Calculated properties

| Compound | Space group | Functional | Remark | Cell volume per atom [Å³ per atom] | lab value |
|---|---|---|---|---|---|
| W2MoS3Se3 | Cm | PBE+D3(BJ) | - | 19 | - |
| TaNbCP | #187 | PBE | - | 17 | - |
| In₃Ga₃As₄PSb | #6 | PBE | - | 27 | - |
| tetragonal HfO₂ | - | revPBE | - | 12 | HfO2 (P21/c): volume = 11.53 Å³/atom (diffraction) |
| MoReSe₄ | #8 | PBE+D3(BJ) | - | 20 | - |
| ordered ScAl₀.₅Ga₁.₅ | #166 | PBEsol | - | 17 | - |
| ordered AlP₀.₅As₀.₅ | #156 | SevenNet-l3i5 (machine-learned potential) | - | 22 | - |
| NbV2Si6 | C222 | PET-OMAD-S (machine-learned potential) | - | 13 | - |
| Si₂CGe | #156 | PET-OMAD-S (machine-learned potential) | - | 15 | - |
| Cd2SSe | P3m1 | PBE | - | 28 | - |
| ordered Al₀.₂₅Ga₀.₇₅P | #215 | PBE+D3(BJ) | - | 21 | - |
| NaAgSc2TeSe3 | Pmmm | PET-MAD-S 1.6 (machine-learned potential) | - | 23 | - |
| ordered Sn₀.₅Si₀.₅O₂ | #113 | PBE | - | 10 | - |
| ordered In₀.₂₅Ga₀.₅Sc₀.₂₅N | #111 | MACE-MPA-0 (machine-learned potential) | - | 13 | - |
| MoSSe | #44 | PBE+D3(BJ) | - | 19 | - |
| Si₅CGe₄ | #44 | PBEsol | - | 19 | - |
| ScZnInO4 | R3m | PBEsol | - | 13 | - |
| TiCrO₄ | #31 | PBEsol | - | 11 | - |
| YScInN₃ | #107 | PBEsol | - | 13 | - |
| Li₂MgBi | #123 | PBEsol | - | 21 | - |
| PtPd2NiSi3Ge | Pm | PBEsol | - | 14 | - |
| HfZrN2 | P4/mmm | r2SCAN | - | 12 | - |
| Fe₃Co₂Ni | #123 | MEAM (force field) | - | 12 | - |
| PdTaNbSe6 | Cm | PBE+D3(BJ) | - | 21 | - |
| MgSn₂GeO₄ | #6 | rVV10 | - | 18 | - |
| zinc-blende CdO | - | SevenNet-0 (machine-learned potential) | - | 17 | CdO (Fm-3m): volume = 12.94 Å³/atom (diffraction) |
| ordered Mg₀.₂Cd₀.₂Zn₀.₆O | #8 | MACE-MPA-0 (machine-learned potential) | - | 13 | - |
| ordered Cd₀.₅Zn₀.₅O | #115 | WC | - | 14 | - |
| ScInAl₄N₆ | #8 | PET-OMAD-S+D3(BJ) (machine-learned potential) | - | 12 | - |
| N-melilite (Y₂Si₃N₄O₃) | - | PBE | - | 12 | - |
| LiCd | #123 | MACE-MPA-0 (machine-learned potential) | doubtful | 18 | - |
| InBiSb₆Te₁₂ | #6 | rev-vdW-DF2 | - | 33 | - |